First-principles data

P2Se3 (space group P-3m1) by r2SCAN+D4 -> cell volume per atom 21 Å3/atom
Sb3AlSe2S2Te2 (space group Cm) by r2SCAN+D3(BJ) -> cell volume per atom 28 Å3/atom
Si2CSn (space group Fmm2, no. 42), +1.2% biaxial strain in the (001) plane by DFT (PBEsol) -> cell volume per atom 19 Å3/atom
hcp Fe (space group P63/mmc), -1.5% biaxial strain in the (11-20) plane by r2SCAN-L -> cell volume per atom 10 Å3/atom [expt.: unstrained Fe (Im-3m): volume 11.77 Å³/atom (300 K, diffraction)]
NbIn3 (space group I4/mmm) by HSE06 hybrid DFT -> cell volume per atom 21 Å3/atom
AgPdIn2Bi2 (space group F222, no. 22) by DFT (PBEsol) -> cell volume per atom 23 Å3/atom
Rb2MoCl4Br2 (space group I4/mmm) by BEEF-vdW -> cell volume per atom 32 Å3/atom
LaBr2I (space group Cmcm, no. 63) by DFT (PBEsol) -> cell volume per atom 33 Å3/atom